First-principles data

| Crystal | Space group | System | Functional | Remark | Result | observed |
|---|---|---|---|---|---|---|
| YGa2AlN4 | Pm, monoclinic | - | PET-OMAD-S+D3(BJ) (machine-learned potential) | - | G_H 58.41 GPa; isotropic Young's modulus in the Voigt–Reuss–Hill (VRH) scheme 156.4 GPa | - |
| La2YAlO6 | P4/mmm, tetragonal | - | PET-OMat-S (machine-learned potential) | - | V/N 13.6 Å^3/atom | - |
| Sc2CF2 | P-3m1, trigonal | - | SevenNet-l3i5 (machine-learned potential) | - | softest optical mode frequency at q = 0 (negative if unstable) 148.6 cm⁻¹ | - |
| WMoO6 | Pm, monoclinic | under biaxial strain of +2.4% in the (001) plane | rev-vdW-DF2 | - | calculated lowest direct band-gap energy E_dir 2.558 eV | - |
| Tc2Al | I4/mmm | -0.75% uniaxial strain along [001] | DFT (PBE) | - | calculated band gap 0.00 eV | - |
| MnCl2 (manganese chloride) | P-3m1, trigonal | - | rev-vdW-DF2 | not the ground state | mass per unit volume 3.119 g/cm^3; average nearest-neighbor distance ⟨d_NN⟩ 2.530 Å; a 3.660 Å; cell length c 5.773 Å; closest interatomic contact involving manganese 2.530 Å | MnCl2 (scacchite, R-3m): density = 2.977 g/cm³ (given as specific gravity) |
| elpasolite (dipotassium sodium hexafluoroaluminate) | - | under biaxial strain of -2% in the (111) plane | PBE+D3(BJ) | - | calculated band gap 7.33 eV | - |
| ZrHfO4 | P-4m2 | - | DFT (PBE) | - | a 3.605 Å; cell length c 5.255 Å; mass per unit volume 8.113 g/cm^3; average nearest-neighbor distance ⟨d_NN⟩ 2.072 Å; shortest Hf nearest-neighbour distance 2.067 Å; longest Hf–neighbour distance in the first coordination sphere 2.067 Å | - |
| ScNbMo2 | P2/m, monoclinic | - | PET-MAD-S 1.6 (machine-learned potential) | - | V/N 17.4 Å^3/atom | - |
| ScZnAlO4 | R3m, rhombohedral | under biaxial strain of -2.4% in the (0001) plane | PET-OMat-S (machine-learned potential) | - | V/N 10.8 Å^3/atom | - |
| Co4HfZrSi4 | Cmmm, orthorhombic | - | DFT (PBEsol) | - | V/N 13.1 Å^3/atom | - |
| TaAl | C2/m, monoclinic | - | DFT (PBEsol) | - | V/N 16.6 Å^3/atom | - |
| Cu6AuSn | P4/mmm, tetragonal | - | RPBE | - | near-Fermi-level density of states (DOS, window half-width ≈ 0.2 eV) 0.333 states/eV per atom | - |
| PtAgCuAl | Pmmm | +2.4% uniaxial strain along [001] | PET-OMat-S (machine-learned potential) | - | V/N 14.9 Å^3/atom | - |
| EuGaSn | Cmcm, orthorhombic | - | PBE+U | - | a 4.628 Å; lattice parameter b 7.979 Å; cell length c 18.25 Å | - |
| AuNaTe4 | P2/c, monoclinic | - | HSE06@PBE | - | calculated band gap 0.94 eV | - |
| HfGe2SiO8 | Pm, monoclinic | keeping the HfSn2SiO8 lattice | r2SCAN meta-GGA | - | average electron effective mass 0.27 m0 | - |
| SiGeO4 | P21/c, monoclinic | under biaxial strain of +1.5% in the (001) plane | rigid-ion Morse (force field) | - | V/N 9.0 Å^3/atom | - |
| B1 niobium monocarbide | - | - | DFT (PBE) | - | near-Fermi-level density of states (DOS, window half-width ≈ 0.2 eV) 0.372 states/eV per atom; average electron speed at the Fermi level 8.016 10⁵ m/s; G_H 209.5 GPa; isotropic Young's modulus in the Voigt–Reuss–Hill (VRH) scheme 510.5 GPa; C11 665.3 GPa; C12 120.0 GPa | shear modulus = 182 GPa, Young's modulus = 455 GPa (nanoindentation), C11 = 620 GPa (rock salt, single crystal), C12 = 200 GPa (rock salt, single crystal) |
| Sn4SSe3 | Pm | +2% uniaxial strain along [001], other dimensions held | DFT (PBE) | doubtful | hole conductivity effective mass (directional harmonic mean) 0.374 m0 | - |
| Zr5CrN6 | Pmmm, orthorhombic | keeping the Zr5TiN6 lattice | DFT (PBEsol) | - | net magnetization 0.21 μ_B/atom | - |
| 14H-silicon carbide | P3m1, trigonal | under biaxial strain of +1.6% in the (0001) plane | PBE0@PBE | - | calculated band gap 3.25 eV | unstrained SiC (4H, P63mc): band gap = 3.29 eV |
| B2 LuAu | - | - | DFT (PBEsol) | - | calculated band gap 0.00 eV | band gap = 0 eV (CsCl type, a metal, no gap) |
| Ni2AuSn | P4/mmm, tetragonal | under biaxial strain of +3.6% in the (001) plane | PET-OMat-S (machine-learned potential) | - | strain energy 9.363 meV per atom; half-trace of the in-plane stress tensor (compression negative) 2.579 GPa | - |
| Ga2TeSe | P-6m2, hexagonal | under biaxial strain of +2.4% in the (0001) plane | PBE+D3(BJ) | - | strain perpendicular to the (0001) plane -1.974 % | - |
| MgCd3Zn2S6 | P3m1, trigonal | - | DFT (PBE) | - | formation energy from the elements -0.80 eV per atom | - |
| tetragonal NaTaO3 | P4/mbm | - | DFT-LDA | - | V/N 11.5 Å^3/atom | NaTaO3 (Pnma): volume = 12.54 Å³/atom (diffraction) |
| LiInO2 (lithium indium oxide) | P4/nmm, tetragonal | - | PBE+D3(BJ) | - | a 3.324 Å; cell length c 8.366 Å; mass per unit volume 5.525 g/cm^3; average nearest-neighbor distance ⟨d_NN⟩ 1.985 Å; shortest In nearest-neighbour distance 1.974 Å; longest In–neighbour distance in the first coordination sphere 2.384 Å | - |
| VNbCo6 | P4/mmm, tetragonal | - | SevenNet-l3i5 (machine-learned potential) | - | formation energy from the elements -0.21 eV per atom | - |
| TaMo3C4 | Pm-3m | on the lattice of TaV3C4 | r2SCAN meta-GGA | - | K_0 508 GPa | - |
| NaK3S2 | Fd-3m, cubic | keeping the NaAg3S2 lattice | PW91 | - | calculated band gap 1.26 eV | - |
| Ga6As2PSb3 | P31m, trigonal | keeping the Al6As2PSb3 lattice | PBE+D3 | - | calculated band gap 0.00 eV | - |